DFT results

Experimentally, Sr2ZnWO6 (Fm-3m) at ambient pressure has a volume of 12.59 Å³/atom (diffraction). DFT-PBE gives cubic double perovskite Sr2ZnWO6 (under 2 GPa pressure) a cell volume per atom of 12.8 Å³ per atom.
PET-OMat-S (machine-learned potential) gives Cs4LiFeBr8 (No. 123) a cell volume per atom of 47.4 Å³ per atom.
RPBE predicts that ordered Mg0.5Cd0.5GeP2 (No. 82) has a cell volume per atom of 23.4 Å³ per atom.
DFT-PBE predicts that Cd2ZnS3 (No. 156) has a cell volume per atom of 23.9 Å³ per atom.
PBE+U predicts that Cs2NaGdF6 (Fm-3m) has a cell volume per atom of 19.9 Å³ per atom.
DFT-PBEsol predicts that RuNiCu2 (No. 123) has a cell volume per atom of 11.8 Å³ per atom.
PET-MAD-S 1.6 (machine-learned potential) gives Mo3N2 (No. 166) a cell volume per atom of 11.2 Å³ per atom.
Experimentally, unstrained AlN (P63mc) has a volume of 10.43 Å³/atom (diffraction). PBE+D3 gives AlN (F-43m) (+1.6% biaxial strain in the (110) plane) a cell volume per atom of 10.7 Å³ per atom.
As measured, unstrained CdIn2O4 (Fd-3m) has a volume of 13.75 Å³/atom (diffraction). MACE-MPA-0 (machine-learned potential) gives CdIn2O4 (Imma) (-0.75% biaxial strain in the (001) plane) a cell volume per atom of 14.3 Å³ per atom.
DFT (LDA) predicts that SnSi5C6 (No. 5) (under 5 GPa pressure) has a cell volume per atom of 10.8 Å³ per atom.
MACE-MPA-0 (machine-learned potential) gives TaNbP2 (Pmm2) a cell volume per atom of 15.5 Å³ per atom.
r2SCAN+rVV10 gives ordered W0.5Mo0.5S2 (No. 51) (under 2 GPa pressure) a cell volume per atom of 17.4 Å³ per atom.